Simulation summary

[PBEsol] Ruddlesden-Popper SnSr2O4 [I4/mmm], +1.2% equibiaxial strain in (100): cell length c = 12.71 angstrom, mass density = 5.634 g/cm³, mean nearest-neighbour distance = 2.155 angstrom, shortest bond length from Sr to its first coordination sphere = 2.416 angstrom, longest Sr–neighbour distance in the first coordination sphere = 2.416 angstrom, out-of-plane strain ε⊥ for the (100) orientation = -0.622 % [experimental value: unstrained SnSr2O4 (K2MgF4 type, I4/mmm): a = 4.037, c = 12.53 Å]
[PBE] NiSnNb2O8 [C2/m], +1% biaxial strain in the (001) plane, other dimensions held: mean nearest-neighbour distance = 1.886 angstrom, shortest bond length from O to its first coordination sphere = 1.777 angstrom, longest O–neighbour distance in the first coordination sphere = 2.167 angstrom
[PBE0@PBE] ordered Ge1.5Si1.5N4 [C2], +2.4% equibiaxial strain in (010): calculated direct gap Eg,dir = 4.732 eV
[PBE] wurtzite ZnS [P63mc], +2% biaxial strain in the (0001) plane, other dimensions held: static k value = 9.8 [experimental value: unstrained ZnS (F-43m): static permittivity = 8.9 (300 K, oscillator fit to infrared reflectivity)]
[r2SCAN] AuRb [Pm-3m]: calculated direct gap Eg,dir = 1.927 eV
[PBE+U] VWBiO6 [C2/m]: calculated lowest unoccupied minus highest occupied band energy on the Brillouin-zone sampling grid (can exceed the band gap, 0 if smaller than 0.1 eV) = 1.66 eV
[PBE0] ordered Sc0.25In0.75N [P3m1]: calculated band-gap energy = 2.20 eV
[LDA] AlScO3 [R32], -0.75% equibiaxial strain in (10-10): average volume per atom = 9.7 Å³/atom [experimental value: unstrained AlScO3 (Pnma): volume = 9.30 Å³/atom (293 K, diffraction)]